First-principles data

Compound & Space group & System & Theory & Remark & Result & experiment \\
\hline
Sr2AlSi2O6N & #113 & - & HSE06 & - & calculated E_gap 5.46 eV & - \\
HgB4As4S(210) surface & #82 & - & r²SCAN+rVV10 & - & E_surf 0.55 J/m^2 & - \\
Mg3Pt(221) surface & #221 & - & r2SCAN & - & work function 3.56 eV & - \\
NaTh2N3 & P63/mmc & - & r2SCAN & - & ρ_calc 8.25 g cm⁻³; energy relative to competing phases 71 meV atom⁻¹; atomisation energy per atom 5.99 eV per atom & - \\
YSbO2S & #62 & - & HSE06+D3 & - & average volume per atom 17.0 Å^3/atom & - \\
HfGe4O10 & #12 & - & r2SCAN & - & net magnetic moment μ 0.00 μB/atom & - \\
ordered InSe0.5S0.5 & #156 & - & rev-vdW-DF2 & - & net magnetic moment μ 0.00 μB/atom & - \\
RbTaO3 & #160 & - & r2SCAN & - & average volume per atom 13.3 Å^3/atom & RbTaO3 (C2/m): volume = 16.53 Å³/atom (diffraction) \\
Ti2SnN & #59 & - & r2SCAN & - & E_form -1.07 eV per atom & - \\
B5CN4 & Pmma & - & r2SCAN & - & net magnetic moment μ 0.00 μB/atom & - \\
Li2ThN2 & #164 & - & r²SCAN+D4 & - & E_form -1.25 eV per atom & - \\
AlB2-type MgB2(0001) surface & - & - & r2SCAN & - & E_surf 2.09 J/m^2 & - \\
Al7O9N & #12 & - & r2SCAN & - & rigidity modulus 107 GPa; Young's modulus E 273 GPa & - \\
ordered In0.5Al0.5N & #26 & - & r²SCAN+rVV10 & - & E_form -0.88 eV per atom & - \\
LiFeO2 & #12 & - & r2SCAN & - & B_0 127 GPa & LiFeO2 (disordered rock salt, Fm-3m): bulk modulus = 152.8 GPa (300 K, synchrotron powder XRD) \\
Ca2HfO4 & #61 & - & r2SCAN & - & average volume per atom 13.7 Å^3/atom & - \\
AuWSbO6(001) surface & #5 & on: cation & r²SCAN+U & - & E_ads (H2O, metal/metalloid ion site) -1.42 eV; E_ads (NH3, metal/metalloid ion site) -2.21 eV; adsorption energy difference (H2O minus NH3) at a metal or metalloid cation site 0.79 eV & - \\
RbBa3Sr4Ir4Ta4O24 & #215 & - & r2SCAN & the magnetic order is undecided & net magnetic moment μ 0.02 μB/atom & - \\
Tl3Ta24S16 & #3 & - & r2SCAN & - & ρ_calc 10.59 g cm⁻³; energy relative to competing phases 35 meV atom⁻¹; atomisation energy per atom 6.47 eV per atom; Fermi-level density of states 0.29 per eV per atom & - \\
Zr2W3Re(12-32) surface & #166 & - & LDA & - & work function 4.19 eV & - \\
triplite-type Cd2(PO4)F & - & - & HSE06 & - & calculated E_gap 4.27 eV & - \\
CuInZrSe2S & #164 & - & HSE06 & - & calculated E_gap 0.00 eV & - \\
BeSnN2 & #156 & - & r²SCAN+rVV10 & - & average volume per atom 10.3 Å^3/atom & - \\
MgCoS2 & I-42d & - & r2SCAN & - & B_0 67 GPa & - \\